DFT results

BiTe$_2$I$_4$ in P$\bar{1}$, no. 2 | PET-OMat-S+D3(BJ) (machine-learned potential) | bulk modulus: 9 GPa
ordered ScAs$_{0.5}$Sb$_{0.5}$ in R$\bar{3}$m, no. 166 | r2SCAN | bulk modulus: 80 GPa
Ag$_2$ZnSiSe$_2$Te$_2$ in C2, no. 5 | MACE-MPA-0 (machine-learned potential) | bulk modulus: 42 GPa
Mn-Pt-Cd compound MnPt$_4$Cd$_3$ in Pmmm, no. 47 | MACE-MPA-0 (machine-learned potential) | bulk modulus: 146 GPa
Mn-Fe compound MnFe$_3$ in P6$_3$/mmc, no. 194 | PET-OMat-S (machine-learned potential) | bulk modulus: 176 GPa
strontium copper fluoride SrCuF$_6$ in R$\bar{3}$m, no. 166 | SevenNet-0 (machine-learned potential) | bulk modulus: 52 GPa
CO2 in P42/mnm, started as P41212 | r2SCAN+rVV10 | bulk modulus: 11 GPa; vs observed: CO2 (Pa-3): bulk modulus = 8 GPa (from measured speeds of sound)
Ta6FeSb2 in P-62m | PBEsol | bulk modulus: 197 GPa